DFT results

Crystal & Symmetry & Case & Method & Remark & Result & expt. \\
\hline
Ga$_3$AsSb$_2$ & P3m1 & - & r2SCAN meta-GGA & - & lattice constant a 4.234 Å; cell length c 10.37 Å; theoretical density 5.443 g cm⁻³; ⟨d$_{NN}$⟩ 2.553 Å; min. As–1NN distance 2.459 Å; maximum first-shell bond length around arsenic 2.556 Å & - \\
CdZnTe$_2$ & P3m1 & -2% [11-20] uniaxial strain & DFT (PBE) & - & lattice constant a 4.515 Å; cell length c 7.483 Å; theoretical density 5.523 g cm⁻³; ⟨d$_{NN}$⟩ 2.722 Å; min. Te–1NN distance 2.679 Å; maximum first-shell bond length around tellurium 2.853 Å & - \\
CdZnSSe & P3m1 & - & DFT (PBE) & - & lattice constant a 4.107 Å; cell length c 13.60 Å; theoretical density 4.827 g cm⁻³; ⟨d$_{NN}$⟩ 2.502 Å & - \\
KCrSb$_4$ & Pnma & - & DFT (PBE) & - & lattice constant a 8.921 Å; lattice parameter b 4.595 Å; cell length c 17.69 Å & - \\
CuSnF$_6$ & R-3 & -2% [0001] uniaxial strain & DFT (PBEsol) & - & lattice constant a 5.249 Å; cell length c 13.58 Å; theoretical density 4.553 g cm⁻³; ⟨d$_{NN}$⟩ 1.991 Å; min. Sn–1NN distance 1.990 Å; maximum first-shell bond length around tin 1.990 Å & unstrained CuSnF6 (LiSbF6 type, R-3): a = 5.13, c = 13.82 Å \\
scotlandite (lead sulfite) & - & - & DFT (PBEsol) & - & lattice constant a 4.474 Å; lattice parameter b 5.319 Å; cell length c 6.316 Å; theoretical density 6.600 g cm⁻³; ⟨d$_{NN}$⟩ 1.748 Å; β (conventional cell) 105.9 degrees & a = 4.505, b = 5.333, c = 6.405 Å (X-ray diffraction, on the paper's own axes), density = 6.37 g/cm³ (scotlandite, monoclinic, directly measured) \\
21R-SiC & R3m & - & DFT (PBEsol) & - & lattice constant a 3.079 Å; cell length c 52.87 Å; theoretical density 3.221 g cm⁻³; ⟨d$_{NN}$⟩ 1.885 Å; minimum distance from Si to any other atom 1.885 Å & a = 3.08, c = 52.89 Å (21R); SiC (4H, P63mc): density = 3.21 g/cm³ \\
HfZrO$_4$ (HZO) & Pc & - & r2SCAN meta-GGA & - & lattice constant a 5.069 Å; lattice parameter b 5.043 Å; cell length c 5.253 Å; theoretical density 8.254 g cm⁻³; ⟨d$_{NN}$⟩ 2.061 Å; β (conventional cell) 90.20 degrees & - \\
InGa3AlN5 & Cm & +3% uniaxial strain along [100] & DFT (PBE) & - & lattice constant a 11.16 Å; lattice parameter b 3.252 Å; cell length c 8.036 Å; theoretical density 5.587 g cm⁻³; ⟨d$_{NN}$⟩ 1.973 Å; min. N–1NN distance 1.914 Å & - \\
thortveitite-type magnesium pyroarsenate & - & (010) plane strained biaxially by +1.5% & DFT (PBE) & - & lattice constant a 6.747 Å; lattice parameter b 8.534 Å; cell length c 4.902 Å; theoretical density 3.758 g cm⁻³; ⟨d$_{NN}$⟩ 1.771 Å; min. O–1NN distance 1.695 Å & Mg2As2O7 (C2/m): a = 6.567, b = 8.524, c = 4.739 Å (X-ray diffraction, on the paper's own axes); unstrained Mg2As2O7 (thortveitite type, C2/m): density = 3.982 g/cm³ (directly measured density) \\
cubic tin dioxide & Pa-3 & P = 4 GPa & DFT (PBE) & - & lattice constant a 5.123 Å; theoretical density 7.444 g cm⁻³; ⟨d$_{NN}$⟩ 2.092 Å; min. O–1NN distance 2.092 Å; maximum first-shell bond length around oxygen 2.092 Å; relative volume change -1.937 % & SnO2 (cassiterite, P42/mnm) at ambient pressure: density = 7.02 g/cm³ (mean value for mineral) \\
Ba$_3$HfTi$_2$O$_9$ & Pmm2 & +1.6% [010] uniaxial strain & r2SCAN meta-GGA & - & lattice constant a 4.046 Å; lattice parameter b 12.27 Å; cell length c 4.110 Å; theoretical density 6.759 g cm⁻³; ⟨d$_{NN}$⟩ 2.130 Å; min. O–1NN distance 1.837 Å & - \\
Na$_4$CuPdF$_8$ & P-1 & - & r2SCAN meta-GGA & - & lattice constant a 3.289 Å; lattice parameter b 5.743 Å; cell length c 9.310 Å; theoretical density 3.920 g cm⁻³; ⟨d$_{NN}$⟩ 2.031 Å; min. Na–1NN distance 2.232 Å & - \\
GeSb$_2$S$_4$ & R-3m & (0001) plane strained biaxially by +1% & r2SCAN+rVV10 & - & lattice constant a 3.486 Å; cell length c 45.62 Å; theoretical density 4.612 g cm⁻³; ⟨d$_{NN}$⟩ 2.532 Å; min. Ge–1NN distance 2.432 Å; maximum first-shell bond length around germanium 2.432 Å & - \\
Ni4SiPd3 & Pm & spins ferromagnetic & DFT (PBEsol) & - & lattice constant a 4.641 Å; lattice parameter b 4.115 Å; cell length c 5.104 Å; theoretical density 9.975 g cm⁻³; ⟨d$_{NN}$⟩ 2.408 Å; β (conventional cell) 96.25 degrees & - \\
PdAuPb$_4$ & I422 & (001) plane strained biaxially by +1.2% & r2SCAN meta-GGA & - & lattice constant a 7.224 Å; cell length c 5.799 Å; theoretical density 12.43 g cm⁻³; ⟨d$_{NN}$⟩ 3.016 Å; min. Pd–1NN distance 2.899 Å; maximum first-shell bond length around palladium 3.075 Å & - \\
Al4Te2SeS & P3m1 & at 0.5 GPa & PBE+D3(BJ) & - & lattice constant a 3.847 Å; cell length c 16.29 Å; theoretical density 3.772 g cm⁻³; ⟨d$_{NN}$⟩ 2.511 Å; min. Te–1NN distance 2.619 Å; maximum first-shell bond length around tellurium 2.619 Å & - \\
Eu2Os5GaSi8 & I4/mmm & - & PBE+U & - & lattice constant a 6.145 Å; cell length c 13.21 Å & - \\
Fe$_2$Co$_5$ & I4/mmm & - & DFT-LDA & doubtful & lattice constant a 2.391 Å; cell length c 23.86 Å; theoretical density 9.894 g cm⁻³; ⟨d$_{NN}$⟩ 2.382 Å; min. Fe–1NN distance 2.376 Å; maximum first-shell bond length around iron 2.400 Å & - \\
Zn3PAs & Cmme & at 16 GPa & DFT (PBEsol) & - & lattice constant a 7.323 Å; lattice parameter b 7.991 Å; cell length c 5.506 Å; theoretical density 6.227 g cm⁻³; ⟨d$_{NN}$⟩ 2.323 Å & - \\
CuIn2 & Amm2 & at 1 GPa & DFT (PBEsol) & - & lattice constant a 4.195 Å; lattice parameter b 3.049 Å; cell length c 19.79 Å; theoretical density 7.696 g cm⁻³; ⟨d$_{NN}$⟩ 2.730 Å; min. In–1NN distance 2.599 Å & - \\
ScGa2Al2N5 & C2/m & - & DFT (PBE) & - & lattice constant a 9.902 Å; lattice parameter b 3.016 Å; cell length c 7.393 Å; theoretical density 5.313 g cm⁻³; ⟨d$_{NN}$⟩ 2.060 Å & - \\
AlB3N3As & Pmm2 & - & r2SCAN+D3(BJ) & - & lattice constant a 2.830 Å; lattice parameter b 6.635 Å; cell length c 5.078 Å; theoretical density 3.071 g cm⁻³; ⟨d$_{NN}$⟩ 1.554 Å & - \\
monoclinic MoVZrSi₆ & P2, #3 & - & DFT (PBEsol) & - & lattice constant a 4.699 Å; lattice parameter b 6.498 Å; cell length c 4.721 Å; theoretical density 5.366 g cm⁻³; ⟨d$_{NN}$⟩ 2.519 Å; β (conventional cell) 119.2 degrees & - \\
In$_2$NP & P3m1 & - & DFT (PBE) & - & lattice constant a 3.878 Å; cell length c 6.446 Å; theoretical density 5.431 g cm⁻³; ⟨d$_{NN}$⟩ 2.296 Å & - \\
Ga$_5$As$_3$Sb$_2$ & Imm2 & - & DFT (PBE) & - & lattice constant a 4.205 Å; lattice parameter b 21.02 Å; cell length c 5.915 Å; theoretical density 5.189 g cm⁻³; ⟨d$_{NN}$⟩ 2.524 Å & - \\
MnPtAs & P-62m & without spin polarization & DFT (PBE) & - & lattice constant a 6.404 Å; cell length c 3.773 Å; theoretical density 12.08 g cm⁻³; ⟨d$_{NN}$⟩ 2.419 Å & - \\
Sr$_2$HfGeO$_6$ & Fm-3m & - & DFT (PBE) & - & lattice constant a 7.988 Å; theoretical density 6.807 g cm⁻³; ⟨d$_{NN}$⟩ 2.117 Å & - \\
δ-WN & P-6m2 & - & DFT (PBEsol) & - & lattice constant a 2.847 Å; cell length c 2.878 Å; theoretical density 16.26 g cm⁻³; ⟨d$_{NN}$⟩ 2.185 Å & a = 2.893, c = 2.826 Å (hexagonal, WC type (Bh), possibly oxygen-containing), density = 15940 kg/m³ (hexagonal) \\
CuGe2SnO5 & P3m1 & - & rev-vdW-DF2 & - & lattice constant a 3.173 Å; cell length c 15.23 Å; theoretical density 5.096 g cm⁻³; ⟨d$_{NN}$⟩ 2.021 Å & - \\
HfTi$_2$Nb$_3$N$_6$ & C2/m & +2% [001] uniaxial strain & DFT (PBEsol) & - & lattice constant a 13.39 Å; lattice parameter b 3.034 Å; cell length c 6.302 Å; theoretical density 8.500 g cm⁻³; ⟨d$_{NN}$⟩ 2.131 Å; min. Nb–1NN distance 2.143 Å & - \\
PbV$_2$O$_4$ & Cmmm & - & PBE+U & - & lattice constant a 6.600 Å; lattice parameter b 9.924 Å; cell length c 3.348 Å & - \\